Computed values

DFT-r2SCAN gives neutral In_{Ni} (next to 4 In and 8 Ni) in ordered Ni3In0.5Ga0.5 (space group P4/mmm) (32-atom host supercell) an average outward displacement of the defect's nearest neighbors of 0.064 Å and a largest displacement of a host atom of 0.140 Å. HLE17 gives a (001)-oriented surface of Ca3GaIn (space group Cmcm) (t_film = 10.5 Å) a calculated energy gap of 0.00 eV. OFR2 gives Sn_{Si} in Al4LaPd2Si (space group P4/nmm) (1 of 4 replaced) (remark: doubtful: it includes the strain energy of another functional's geometry) a substitution energy E_sub of 0.44 eV. DFT-HSE06 gives a (100)-oriented surface of S3Sr (space group Aea2) (t_film = 13.5 Å) a surface energy σ of 0.27 J m-2. DFT-r2SCAN gives Al2B6Fe6Ga (space group C2/m) a net magnetization of 0.60 μ_B/atom. GAM gives neutral In_{P} (site 4 of 6) in As2GaIn7P6 (space group Pm) (32-atom supercell, referenced to the pure elements) (remark: doubtful: it includes the strain energy of another functional's geometry) a defect formation enthalpy ΔH_f of 2.77 eV. B3LYP predicts that As_{P} in CrMgO7P2 (space group C2) (25% As doping) has a calculated largest E_g near the Fermi energy of 3.830 eV, a calculated highest occupied to lowest unoccupied eigenvalue gap of 3.830 eV, a M_tot per cell of 8 μB and a maximum atom-resolved spin moment of 3.373 μB. PBE0 predicts that neutral V_{Br} in Br2F4Rb2Se (space group I4/mmm) (36-atom host supercell) (remark: doubtful) has a calculated largest E_g near the Fermi energy of 2.592 eV. DFT-HSE06 predicts that a (010)-oriented surface of AlGa2Sr (space group Pnma) (t_film = 10.4 Å) (remark: doubtful) has a D(E) averaged from about 0.2 eV below to about 0.2 eV above E_F of 0.325 states/eV per atom. DFT-PBEsol predicts that Co2GeMn (space group I4/mmm) has a C13 of 184.2 GPa, a C33 of 310.4 GPa, a C44 of 144.4 GPa, a maximum atom-resolved spin moment of 2.984 μB, a Hill-averaged Poisson ratio of 0.302 and a longitudinal wave velocity of the polycrystalline aggregate of 6.348 km/s. Measurements on Co2GeMn (Fm-3m) find an ordered moment of 3.25 μB (for Mn, XMCD). DFT-r2SCAN predicts that the (100) surface of Ti2NiAl (space group I4/mmm) (8.2 Å film) has a workfunction of 4.16 eV. PBEsol+DMFT predicts that neutral Ti_{Sr} in O6Sr2TiZr (space group C2/m) (30-atom host supercell) has a maximum PM-phase persistent d-shell moment of 0.985 μB and a max. d-shell μ_inst of 1.373 μB. DFT (LDA) gives the (100) surface of SrZnAsF (space group P4/nmm) (8.1 Å film) an EA of 2.93 eV. r²SCAN+rVV10 gives Nb3ReSe8 (space group Cm) a calculated energy gap of 0.00 eV. DFT-HSE06 predicts that Au2CaIn8Ir2Sr3 (space group Cm) has a volume of 24.6 A^3/atom. HSE06+D3(BJ) gives a free-standing 2D crystal of S2Se4Sn2V (space group Cm) (2-layer stack) (remark: doubtful) a calculated energy gap of 0.22 eV. DFT-PBEsol predicts that neutral Ga_{As} (site 1 of 3) in Al3As3Ga5P5 (space group Pm) (32-atom host supercell) (remark: doubtful) has a M_tot per cell of 0.239 μB and a maximum atom-resolved spin moment of 0.029 μB. DFT-r2SCAN predicts that neutral Cu_{i} in Cu3O2Se2Sr2 (space group I4/mmm) (36-atom supercell, referenced to the pure elements) (remark: doubtful: a missing or small moment may come from starting with too little spin, or none) has a defect formation enthalpy ΔH_f of 1.42 eV. DFT-HSE06 predicts that As_{S} in a sheet of Cu2S4V (1 of 16 replaced) (remark: doubtful) has a workfunction of 6.31 eV. OFR2 predicts that Rh2ZnGe (space group Fm-3m) has a D(E) averaged from about 0.4 eV below to about 0.4 eV above E_F of 0.497 states/eV per atom. DFT (LDA) gives the (100) surface of YTiIr2Al (space group I-4m2) (4.0 Å film) a calculated energy gap of 0.00 eV. DFT-PBEsol gives Al8AsP3Sb4 (space group R-3m) a D(E) averaged from about 0.4 eV below to about 0.4 eV above E_F of 0.347 states/eV per atom and an Al2AsSb–Al2PSb mixing energy (R-3m endmembers as reference) of 3.110 meV per atom. DFT-PBEsol predicts that neutral V_{C} in CNO2Y4 (space group I4/mmm) (32-atom supercell, referenced to the pure elements) has a defect formation enthalpy ΔH_f of 1.25 eV. EAM (force field) predicts that CoNi5Pd2 (space group R3m) has a K_0 of 156 GPa.